Simulation summary

AgH4C2N3S2 [P21/c]
functional: rVV10
lattice parameter a: 4.366 Å
b-axis lattice constant: 16.54 Å
cell length c: 9.151 Å
theoretical density: 2.602 g/cm³
mean distance to the closest neighbouring atom: 1.312 Å
lattice parameter β (conventional cell): 110.8 °
expt.: a = 4.02 Å (crystal structure determination, on the paper's own axes)